DFT results

CoCu2GeSe4 [I-4] by r2SCAN → cell volume per atom 21.3 A^3/atom
NiCrAs2 [Pnnm] by r2SCAN → cell volume per atom 15.5 A^3/atom
magnesium selenite [Pnma] by r2SCAN → cell volume per atom 11.4 A^3/atom
TiPrGe [P4/nmm] by r2SCAN → cell volume per atom 23.1 A^3/atom [measured: volume = 22.24 Å³/atom (diffraction)]
Ca3LaCr2Ti2O12 [Pm] by r²SCAN+U → cell volume per atom 11.2 A^3/atom
K3Ir2H9 [P63/mmc] by r2SCAN → cell volume per atom 14.5 A^3/atom
Be4Pt5Ti [P4/mmm] by r2SCAN → cell volume per atom 12.1 A^3/atom
antiperovskite PdMn3N by r2SCAN → cell volume per atom 12.6 A^3/atom [measured: volume = 12.60 Å³/atom (diffraction)]
Pt4CaSi2 [P4_2/mnm] by r2SCAN → cell volume per atom 16.4 A^3/atom
CuAl2-type iron digermanide by r2SCAN → cell volume per atom 14.3 A^3/atom
Sr2ZrTiO6 [Fm-3m] by r2SCAN → cell volume per atom 13.0 A^3/atom
Rh2O3(II)-type aluminium oxide by r2SCAN → cell volume per atom 8.3 A^3/atom [measured: Al2O3 (R-3c): volume = 8.47 Å³/atom (diffraction)]